First-principles data

Compound, Space group, System, experiment, Method, Result
Ge4Ir4Na3 (411), I-43m, -, -, DFT (r2SCAN), surface energy 1.21 J/m²
Ca5Sb2Te2, C2/m, -, -, DFT (r2SCAN), bulk modulus 29 GPa
Pb4S4SnTe, R3m, -, -, "HSE06 with spin-orbit coupling where it matters, at 300 K", density-of-states mass of the holes in HSE06 0.13 mₑ
Cr3N, C2221, -, -, DFT (r2SCAN), density 6.14 g/cm³; energy above competing phases 162 meV/atom; cohesive energy 4.08 eV/atom; states at Fermi level 0.41 per eV per atom
CaIO6Y, P-31c, -, -, DFT (r2SCAN), net magnetic moment 0.00 μB per atom
Cu2SnTeSe2, Imm2, -, -, DFT (r2SCAN), bulk modulus 58 GPa
CaF6Mg2, C2/m, -, -, DFT (r2SCAN), density 2.87 g/cm³; energy above competing phases 41 meV/atom; cohesive energy 5.13 eV/atom
ZnSiF6, R-3, -, -, hybrid DFT (HSE06), computed least direct gap 8.77 eV
CuN2Ti4, R-3m, -, -, DFT (r2SCAN), formation energy -1.16 eV per atom
Ag2K2Se4Zr, C222, -, -, r2SCAN+rVV10, computed least direct gap 2.18 eV
Ca8NiPt7F48, R-3, -, -, DFT (r2SCAN), net magnetic moment 0.00 μB per atom
N3Na3Re, P21/c, compare: mixture, -, BEEF-vdW against the same mixture relaxed again, energy in BEEF-vdW above the mixture of its competing phases -32 meV per atom
MoNi2Rh, Pmm2, interstitial Ne, -, DFT (r2SCAN), binding energy of one added Ne atom -6.90 eV; volume that one added Ne atom takes up 16.2 Å³; change of the cell's net moment with one Ne atom added 0.00 μB
Ag6InSr2, P-3m1, -, -, DFT-PBEsol, shear modulus 13 GPa; Young's modulus 37 GPa
K2Te2Zn, Ibam, -, "band gap = 3.0 eV (powder, optical)", hybrid DFT (HSE06), computed band gap 2.91 eV
La3Co2TlSn6, Cmmm, (151) surface, -, RPBE, adsorption energy of O by RPBE -1.08 eV; adsorption energy of CO by RPBE -1.77 eV; adsorption energy of O less that of CO by RPBE 0.69 eV
Al11NiTi4, P4mm, -, -, DFT (r2SCAN), formation energy -0.43 eV per atom
SbTe4Y5, I4/m, -, -, r2SCAN+rVV10, shear modulus 30 GPa; Young's modulus 78 GPa
Ba12La8Nb8O60Ti7Zr, P3m1, -, -, DFT (r2SCAN), formation energy -3.39 eV per atom
Nb6SbTa (100), Pm-3, -, -, DFT-PBEsol, surface energy 2.33 J/m²
Cs2S3Si, C2/m, -, -, GLLB-SC, computed excess of the least direct gap over the band gap in GLLB-SC 0.04 eV
B16SSe15, Cm, -, -, hybrid DFT (HSE06), computed band gap 2.72 eV
BaAg3Zn2, P6/mmm, (21-32) surface, -, r2SCAN+rVV10, surface energy 0.95 J/m²
CaGdO2, R-3m, (10-14) surface, -, r2SCAN+rVV10, work function 3.14 eV